crystal & symmetry & system & functional & remark & theoretical band gap [eV] & experimental value \\
\hline
SnMgO₂ & P2₁/m & - & PBEsol0 & - & 3.25 & - \\
MoSSe & P6̄m2 & - & GW (G₀W₀@LDA) & doubtful & 1.02 & MoSSe (Janus 1H monolayer, P3m1): optical gap 1.75 eV (monolayer, 77 K, photoluminescence) \\
Rb₂Mg₈YLuSb₈ & C2/m & -1% biaxial strain parallel to (001) & r²SCAN0 & - & 1.61 & - \\
MoSeTe & P6̄m2 & -2% biaxial strain parallel to (0001) & PBE & doubtful: the gap is so narrow that the bands may be crossed or inverted & 0.02 & - \\
Hf3ZrS6Se2 & Cm & -2.4% biaxial strain in the (100) plane & PBE+D3(BJ) & doubtful: the gap is so narrow that the bands may be crossed or inverted & 0.02 & - \\
SnGeC14 & P-4m2 & +1% biaxial strain in the (001) plane, other dimensions held & LDA & - & 1.99 & - \\
Ge₂As₂Te₅ & P3̄m1 & - & rev-vdW-DF2 & doubtful: the k-points may have missed a band edge, or a crossing of bands & 0.31 & - \\
thallium bismuth sulfide (TlBiS₂) & R3̄m & - & PBE0@PBE & - & 1.41 & band gap 0.4 eV \\
Ga3PAs2 & Imm2 & - & HSE06+D4 & - & 1.85 & - \\
bismuth antimonide (BiSb) & F4̄3m & - & AM05 & - & 0.00 & - \\
indium niobate (InNbO₄) & Cmmm & - & HSE06 & - & 3.54 & - \\
zinc-blende boron phosphide & F4̄3m & uniaxial strain ∥ [111]: +3%, transverse dimensions constant & GFN1-xTB (tight binding) & - & 2.03 & unstrained BP (F-43m): band gap 2.0 eV (300 K) \\
GeSi₆C & Cm & - & GFN1-xTB (tight binding) & - & 0.00 & - \\
chalcopyrite copper indium diselenide & I4̄2d & - & LAK & - & 0.36 & band gap 1.0 eV (chalcopyrite, direct) \\
W₃MoS₄Se₄ & Pmm2 & at p = 0.5 GPa & HSE06@PBE & - & 1.22 & - \\
BeCd₄Se₂Te₃ & Cm & +1% uniaxial strain parallel to [001] & HSE06@PBE & - & 1.29 & - \\
Y₃Ga₂AlN₆ & Cm & - & PBEsol & - & 1.58 & - \\
Mg₂PtPb & P6₃/mmc & at p = 2 GPa & TPSS & - & 0.00 & - \\
Sn2Si3C5 & Cm & +2.4% uniaxial strain along [010] & PBE & - & 1.34 & - \\
Tl₆TeO₆ & R3̄ & uniaxial strain ∥ [11̄00]: +2.25%, transverse dimensions constant & HSE06@PBE & - & 2.38 & - \\
tantalum tetratelluride (TaTe₄) & P4/mcc & -2.4% biaxial strain parallel to (001) & HSE06 & - & 0.00 & unstrained TaTe4 (P4/mcc): band gap 0 eV (metallic, no gap) \\
hexagonal barium chloride & - & - & GW (G₀W₀@PBE) & - & 6.76 & - \\
GaAl₃N₄ & Cc & - & TPSS & - & 3.26 & GaAl3N4 (alloy, P63mc): band gap 5.2 eV (film, doped, 295 K, photoluminescence) \\
Mg₄SiGe & P4/mmm & +3% uniaxial strain parallel to [100] & r²SCAN+D3(BJ) & - & 0.19 & - \\
Ga₂SeS & P6̄m2 & -0.8% uniaxial strain parallel to [11̄00] & HSE06@PBE & - & 1.84 & - \\
RbV2O5 & Pmmn & - & HSE06 & - & 1.24 & - \\
disilicon dinitride oxide (Si₂N₂O) & Cmc2₁ & -1% uniaxial strain parallel to [100] & HSE06@PBE & - & 6.47 & - \\
Sn₂Ge₂Se₃Te & Pm & - & HSE06@PBE & - & 0.65 & - \\
KNbO3 & Amm2 & - & GW (G₀W₀@PBE) & - & 3.18 & - \\
Sc₄O₃S₃ & P2/m & - & HSE06 & - & 0.97 & - \\
CdPSe₃ & R3̄ & +2% biaxial strain parallel to (0001) & r²SCAN+D4 & - & 1.44 & unstrained CdPSe3 (rhombohedral, R-3): band gap 2.28 eV \\
β-indium monoselenide & P6₃/mmc & - & HSE06 & - & 1.01 & band gap 1.28 eV \\